Task: estimate the DFT (PBEsol) result for Sr$_{2}$ZrHfO$_{6}$ (Amm2, orthorhombic) (input structure: Amm2 (No. 38)).
Answer: cell volume per atom 14.0 Å^3/atom

Task: estimate the DFT (PBE) result for LiAg (P3m1).
Answer: cell volume per atom 17.6 Å^3/atom
As measured, LiAg (Pm-3m) has a volume of 15.90 Å³/atom (diffraction).